Ga₃SeS₂ [#12], 2D sheet, 1 layer / HSE06@PBE / calculated band gap 3.1 eV
TlInHfZrO₆ [#8] / PBE0@PBE / calculated band gap 4.6 eV
YSn3 [Pm-3m], (111) surface, 8.0 Å film / r²SCAN+rVV10 / calculated band gap 0.0 eV
PtLiAgH₂ [#15] / GGA-PBEsol / calculated band gap 0.0 eV
1T-SnSe₂, 2D sheet, 5 layers / HSE06@PBE / calculated band gap 1.1 eV; vs measured: bulk SnSe2 (P-3m1): band gap 1.31 eV (indirect absorption edge at 5-300 K)
Sc, slab cut parallel to the (111) plane, about 8 Å thick / MS2 / calculated band gap 0.0 eV
ordered KCl₀.₅Br₀.₅ [#166], (112̄0) surface plane, 4.4 Å film / GGA-PBE / calculated band gap 4.2 eV
ordered Hf₀.₅Ti₀.₅O₂ [#18], (010) surface plane, 7.6 Å film / GGA-PBEsol / calculated band gap 2.7 eV; vs measured: Hf0.5Ti0.5O2 (orthorhombic, Pbcn): optical gap 3.42 eV (film, as deposited, indirect allowed transition, XPS Hf:Ti 0.48:0.52, optical absorption)
wurtzite BP, (101̄0) surface plane, 5.5 Å film / r²SCAN / calculated band gap 1.1 eV; vs measured: bulk BP (phase not stated): band gap 2.1 eV (approximate value)
CsK₃Na₄Se₄ [#215] / RPBE / calculated band gap 2.0 eV
WTeO₆ [#148], (101̄0) surface plane, 5.9 Å film / HSEsol / calculated band gap 3.5 eV
cubic AlSb / GW (G0W0@PBE) / calculated band gap 1.7 eV; vs measured: band gap 1.6 eV (300 K)